Benchmark for C8H8O4F2 (P-1)

Volume. Calculations give 8.92 Å³/atom with r²SCAN+rVV10. In the lab it is 9.92 Å³/atom (301 K, diffraction).